Calculated properties

DFT (r2SCAN) gives LiNbO3-type ZnGeO3 a lattice parameter a of 5.026 angstrom, a unit-cell parameter c of 13.07 angstrom, a ρ_calc of 6.483 g/cm^3 and an avg. NN distance rNN of 1.897 angstrom. r²SCAN+D3(BJ) gives C6H10O3 (P32) (remark: doubtful: two programs disagree under rVV10) a lattice parameter a of 9.648 angstrom. Experimentally, it has a = 9.834, c = 5.995 Å (180 K, diffraction).